Computed values

* orthorhombic K4Li2AlGaP4 (space group I222), -1.5% biaxial strain in the (001) plane: r²SCAN volume 22.6 Å³ per atom
* orthorhombic Nb-Al compound Nb3Al4 (space group Immm): GGA-PBEsol volume 16.3 Å³ per atom
* triclinic C20H14N2O8 (space group P-1), at 4 GPa: DFT-LDA volume 7.8 Å³ per atom [lab value: C20H14N2O8 (P-1) at ambient pressure: volume 9.84 Å³/atom (296 K, diffraction)]
* monoclinic C2N4O4Te3 (space group C2/c): r²SCAN+D3(BJ) volume 17.5 Å³ per atom
* monoclinic Ge2HfSe2Te2 (space group C2/m): rev-vdW-DF2 volume 28.2 Å³ per atom
* hexagonal WC: r²SCAN volume 10.5 Å³ per atom [lab value: volume 10.32 Å³/atom (diffraction)]
* rhombohedral rubidium samarium oxide RbSmO2 (space group R-3m), +1.5% uniaxial strain along [0001]: MACE-MPA-0 (machine-learned potential) volume 18.9 Å³ per atom [lab value: unstrained RbSmO2 (R-3m): volume 18.23 Å³/atom (diffraction)]
* tetragonal Sc-W-Mn compound Sc4WMn5 (space group P4/mmm): r²SCAN (remark: doubtful) volume 18.2 Å³ per atom
* γ-GaSe (space group R3m), at 1.5 GPa: HSE06+D3 volume 23.7 Å³ per atom [lab value: GaSe (P63/mmc) at ambient pressure: volume 24.13 Å³/atom (diffraction)]
* monoclinic GaAl7N2As6 (space group Pm): GFN1-xTB (tight binding) volume 19.3 Å³ per atom
* SrMn3O4 (space group P4/mmm): GGA-PBEsol volume 13.0 Å³ per atom
* monoclinic C5FeS5 (space group C2/c), at 4 GPa: rVV10 volume 18.0 Å³ per atom
* cubic strontium molybdenum fluoride SrMoF6 (space group Fm-3m): MS-B86bl volume 21.8 Å³ per atom
* L12 TiPt3 (space group Pm-3m), -1% uniaxial strain along [001]: MEAM (force field) volume 15.3 Å³ per atom [lab value: unstrained TiPt3 (Pm-3m): volume 14.80 Å³/atom (diffraction)]
* tetragonal Hg3SeTe2 (space group I-4m2): PET-MAD-S 1.6 (machine-learned potential) volume 33.6 Å³ per atom
* tetragonal SnPb4S2Te3 (space group I4mm), +0.8% biaxial strain in the (001) plane: PET-OMAD-S (machine-learned potential) volume 30.5 Å³ per atom
* triclinic C32H30O8S2 (space group P-1), at 1 GPa: rVV10 volume 9.0 Å³ per atom [lab value: C32H30O8S2 (P-1) at ambient pressure: volume 9.78 Å³/atom (100 K, diffraction)]
* CeRu2BP (space group Cmcm): HISS volume 14.8 Å³ per atom
* orthorhombic CAuClSe (space group Cmcm), -1.5% biaxial strain in the (010) plane: r²SCAN+D3(BJ) volume 25.7 Å³ per atom
* monoclinic indium aluminum antimonide In3AlSb4 (space group C2/c): PET-MAD-S 1.6 (machine-learned potential) volume 26.9 Å³ per atom
* monoclinic Al4NP2Sb (space group Pm), Pm order with 46% unlike pairs: r²SCAN volume 19.2 Å³ per atom
* Ba2AuCuAs2 (space group P-6m2), at 8 GPa: PET-OMat-S (machine-learned potential) volume 24.0 Å³ per atom
* orthorhombic Ni-Al-Pb compound Ni6Al5Pb (space group Cmmm): MACE-MPA-0 (machine-learned potential) volume 13.0 Å³ per atom
* trigonal Mn-Fe-Ni compound Mn3Fe2Ni (space group P3m1): r²SCAN volume 13.3 Å³ per atom